Computed values

CoN in P6₃mc, #186
functional: DFT-r2SCAN
density: 6.434 g/cm³
mean distance to the nearest neighbour: 1.817 Å
lattice constant a: 2.903 Å
lattice constant c: 5.158 Å
shortest distance from Co to another atom: 1.817 Å

modified-fluorite RuO₂
functional: DFT-PBEsol
density of states within about 0.4 eV of the Fermi level: 0.541 states/eV per atom
shear modulus (Hill average): 162.2 GPa
Young's modulus (Hill average): 415.2 GPa
elastic constant C11: 505.5 GPa
elastic constant C12: 219.0 GPa
elastic constant C44: 176.2 GPa
observed: C44 = 144 GPa (Brillouin scattering)

GaMo₂C MAX phase, ε_[0001] = -1.6%, uniaxial
functional: DFT-r2SCAN
mean transverse strain: 0.731 %

SnCu₃CdMg in P6₃mc, #186, at the lattice parameters of MgCdCu₃Ga
functional: WC
density of states within about 0.4 eV of the Fermi level: 0.231 states/eV per atom

In₂Au₄Sr in I4/mmm, #139
functional: DFT-r2SCAN
formation energy: -0.50 eV per atom

Heusler TiCo2Sn in Fm-3m, -1.5% biaxial strain in the (110) plane
functional: DFT (LDA)
net magnetic moment: 0.34 μB per atom
observed: unstrained TiCo2Sn (Fm-3m): saturation moment per atom = 0.5 μB (low temperature compared to Tc, SQUID magnetometry)

CoRb₂F₆ in Fm-3m, #225, ε_[001] = -2.4%, uniaxial
functional: DFT-PBEsol
density of states within about 0.2 eV of the Fermi level: 0.895 states/eV per atom
spin polarisation near the Fermi level: -100 %
largest spin moment on one atom: 0.776 μB

Zn₄CdSe₄Te in R3m, #160
functional: DFT-r2SCAN
remark: doubtful: the gap is so narrow that the bands may be inverted
hole mass (harmonic mean over directions): 0.269 m_e

NaCsFrSb in P-3m1, #164
functional: B1WC
calculated band gap: 1.05 eV

WTa₃ in Immm, #71, under +3.6% shear between [100] and [010]
functional: DFT-HSE06
calculated band gap: 0.00 eV

C₂₀H₂₈S₄ in P-1, #2
functional: HSE06+D3
volume: 9.4 Å³ per atom
observed: volume = 9.83 Å³/atom (293 K, diffraction)

TiNiPt2AlGa in Pmm2, Pmm2 order with 0% unlike pairs
functional: optPBE-vdW
density of states within about 0.4 eV of the Fermi level: 0.686 states/eV per atom

Y4BiS3 in I4/mmm
functional: DFT-r2SCAN
elastic constant C33: 211.3 GPa
elastic constant C44: 25.58 GPa
Poisson's ratio (Hill average): 0.279
longitudinal speed of sound in a polycrystal: 4.939 km/s
transverse speed of sound in a polycrystal: 2.736 km/s
elastic Debye temperature: 314.8 K

C₁₁H₇N in P2₁, #4, +0.75% (001) biaxial strain
functional: rVV10
remark: doubtful: the cell isn't fully relaxed
volume: 10.0 Å³ per atom
observed: unstrained C11H7N (P21): volume = 10.20 Å³/atom (100 K, diffraction)

La2Ni4Sb2CN in C2/m, -0.75% uniaxial strain along [010]
functional: DFT-r2SCAN
volume: 16.6 Å³ per atom

VZrPtTe₆ in Cm, #8
functional: r2SCAN+rVV10
mean distance to the nearest neighbour: 2.719 Å
mean distance from the Pt site to its 6 nearest neighbours: 2.718 Å

TiNb2Mn3 in P4/mmm, +1.2% uniaxial strain along [001]
functional: DFT-r2SCAN
volume: 14.0 Å³ per atom

TlMgSbBr6 in P-31c
functional: DFT-PBEsol
volume: 33.9 Å³ per atom

BeCdO2 in I-42d
functional: PET-OMat-S (machine-learned potential)
shear modulus (Hill average): 57.31 GPa
Young's modulus (Hill average): 150.9 GPa
elastic constant C11: 227.2 GPa
elastic constant C12: 111.4 GPa
elastic constant C13: 116.1 GPa
elastic constant C33: 137.8 GPa

MgHg2ZnSe4 in R3m, on the lattice of MgHg2ZnS4
functional: WC
calculated band gap: 0.42 eV

W₃TaSe₈ in Imm2, #44, ε_[100] = +1.5%, uniaxial
functional: rev-vdW-DF2
density of states within about 0.4 eV of the Fermi level: 0.304 states/eV per atom
energy relative to the unstrained cell: 2.274 meV/atom
uniaxial stress, positive in tension: 2.411 GPa

Ir₂Nb in Cmcm, #63
functional: SevenNet-0 (machine-learned potential)
remark: doubtful: it relaxed to a cell whose proportions differ from the given one's by over 8%
bulk modulus: 284 GPa

MnBeS₂ in I-42d, #122, 3 GPa
functional: WC
volume: 16.1 Å³ per atom

AuGa2 in Pbca, on the lattice of AuSn2
functional: BEEF-vdW
density of states within about 0.4 eV of the Fermi level: 0.489 states/eV per atom

MnSrSb₂ in P4/nmm, #129
functional: PET-OMat-S (machine-learned potential)
volume: 27.5 Å³ per atom

GaIn₄N₅ in I4/m, #87, ε_[100] = +1.6%, uniaxial
functional: DFT-HSE06
calculated band gap: 1.16 eV
observed: Ga0.2In0.8N (alloy, P63mc): band gap = 0.98 eV (film, 10 K, photoluminescence)

MnS in P6₃/mmc, #194
functional: DFT (LDA)
remark: not the ground state
volume: 12.1 Å³ per atom
observed: MnS (F-43m): volume = 21.95 Å³/atom (diffraction)

Al₄W in I4/m, #87
functional: DFT-HSE06
volume: 15.2 Å³ per atom

SbNO in I2₁2₁2₁, #24
functional: DFT-PBEsol
mean electron effective mass: 0.44 electron masses

NiO in R-3m, #166, ε_[1-100] = +0.75%, uniaxial
functional: DFT-PBEsol
net magnetic moment: 0.00 μB per atom

Pd2B in Pnnm, -0.8% uniaxial strain along [010]
functional: DFT-r2SCAN
volume: 12.7 Å³ per atom
observed: unstrained Pd2B (Pnnm): volume = 12.47 Å³/atom (diffraction)

Li₉NS₃ in Pm-3m, #221
functional: HLE16
onset of strong absorption (10 per μm): 4.951 eV
reflectance at 589 nm: 10.98 %
refractive index at 589 nm: 1.991
extinction coefficient at 589 nm: 0.000
refractive index at 193 nm: 3.127
extinction coefficient at 193 nm: 0.902